DFT results

| formula | symmetry | system | theory | remark | result | experiment |
|---|---|---|---|---|---|---|
| U2OsC2 | I4/mmm | - | r2SCAN | - | calculated band gap 0.00 eV | - |
| trigonal Ba2AlGaSn2H2 | P3m1 | - | r2SCAN | - | calculated lowest direct band-gap energy E_dir 0.726 eV | - |
| orthorhombic Sr2CaNP | Imma | on the lattice of Sr2CaNAs | PBEsol | - | harmonic average of the effective mass of holes over crystal directions 0.274 m_0 | - |
| MoRuIrO6 | P-3m1 | P-3m1 order with 0% unlike pairs | PBEsol | - | volume 9.6 A^3/atom | - |
| cubic silver orthoarsenate | P-43n | -3% biaxial strain in the (001) plane | r2SCAN | doubtful: the gap is so narrow that the bands may be crossed or inverted | calculated lowest direct band-gap energy E_dir 0.053 eV | unstrained Ag3AsO4 (P-43n): band gap 1.55 eV (powder, diffuse reflectance) |
| Mg7Se5Te2 | R3m | +2% uniaxial strain along [11-20] | SCAN | - | calculated band gap 2.09 eV | - |
| orthorhombic Mo3WTe8 | Imm2 | +0.75% biaxial strain in the (010) plane | r2SCANh | - | calculated lowest direct band-gap energy E_dir 1.384 eV | - |
| Cd3HgZn3S7 | R3m | - | OFR2 | doubtful: it includes the strain energy of another functional's geometry | enthalpy of formation -0.70 eV atom⁻¹ | - |
| triclinic C10H2F4O2S | P-1 | at 2 GPa | rVV10 | - | volume 10.5 A^3/atom | C10H2F4O2S (P-1) at ambient pressure: volume 11.88 Å³/atom (120 K, diffraction) |
| monoclinic Sr2BiSbO4BrCl | Pm | at 2 GPa | WC | - | electron effective mass 0.80 m_0 | - |
| tetragonal Zr3HfCN3 | P4/mmm | - | PBEsol | - | enthalpy of formation -1.72 eV atom⁻¹ | - |
| orthorhombic Cd3Zn2S4Se | Imm2 | - | PET-MAD-S 1.6 (machine-learned potential) | without LO-TO splitting | highest phonon wavenumber at q = 0 (without LO–TO splitting) 283 cm⁻¹ | - |